Simulation summary

## Na2SiO3 in Cmc21
DFT (PBEsol) results
remark: doubtful
hole mass (harmonic mean over directions): 3.189 m_e

## ordered Ta0.5Nb0.5Mo2P3 in No. 8, (100) biaxial strain, ε = -3%
PET-OMAD-S (machine-learned potential) results
volume: 14.2 Å³ per atom

## MnGa2PbO6 in P-6m2
PET-OMat-S (machine-learned potential) results
remark: without LO-TO splitting
highest zone-center phonon: 696 cm⁻¹

## ordered Ga0.75Al0.25P0.5As0.5 in No. 8, uniaxially strained by +0.75% along [001]
PBE+D3(BJ) results
energy relative to the unstrained cell: 0.469 meV/atom
uniaxial stress, positive in tension: 0.908 GPa

## Co in No. 225
DFT (LDA) results
elastic constant C12: 218.8 GPa
elastic constant C44: 189.5 GPa
largest spin moment on one atom: 1.472 μB
Poisson's ratio (Hill average): 0.296
longitudinal speed of sound in a polycrystal: 6.623 km/s
transverse speed of sound in a polycrystal: 3.562 km/s
experimental value: C12 = 160 GPa (298 K), C44 = 92 GPa (298 K), Poisson's ratio = 0.337 (β (fcc), 298 K); Co (P63/mmc): transverse speed of sound = 3.1 km/s (293 K); Co (cubic close-packed (fcc), nanocrystalline, Fm-3m): ordered moment = 1.8 μB (film, 21.6 nm, for Co, 300 K, SQUID magnetometry); Co (hcp, P63/mmc): longitudinal speed of sound = 5798 m/s, or 5.798 km/s (polycrystal)

## LiCuO in Cmcm
DFT (PBE) results
calculated band gap: 1.00 eV

## Al6TaW in No. 123
WC results
density of states within about 0.2 eV of the Fermi level: 0.460 states/eV per atom

## CGe2Si in No. 187, pressure: 2 GPa
GFN1-xTB (tight binding) results
remark: doubtful: it relaxed to a cell whose proportions differ from the given one's by over 8%
volume: 23.8 Å³ per atom

## bromargyrite (AgBr)
AM05 results
hole mass (harmonic mean over directions): 0.534 m_e
experimental value: hole mass = 1.71 m_e (single crystal, polaron mass; one of two values from band anisotropy, cyclotron resonance)

## NbO4Ru in No. 65, (100) biaxial strain, ε = +0.8%
DFT (PBE) results
density of states within about 0.2 eV of the Fermi level: 0.594 states/eV per atom
spin polarisation near the Fermi level: -49.84 %
largest spin moment on one atom: 0.653 μB
energy relative to the unstrained cell: 2.139 meV/atom
mean in-plane stress, positive in tension: 3.776 GPa

## BaSrAl8 in Cmmm, -1.6% uniaxial strain along [100]
DFT (PBE) results
remark: without LO-TO splitting
highest zone-center phonon: 351 cm⁻¹

## ordered Ge0.5Si0.5O2 in No. 20, under uniaxial strain of +2% in the [001] direction, other dimensions fixed
GLLB-SC results
electron effective mass: 0.59 electron masses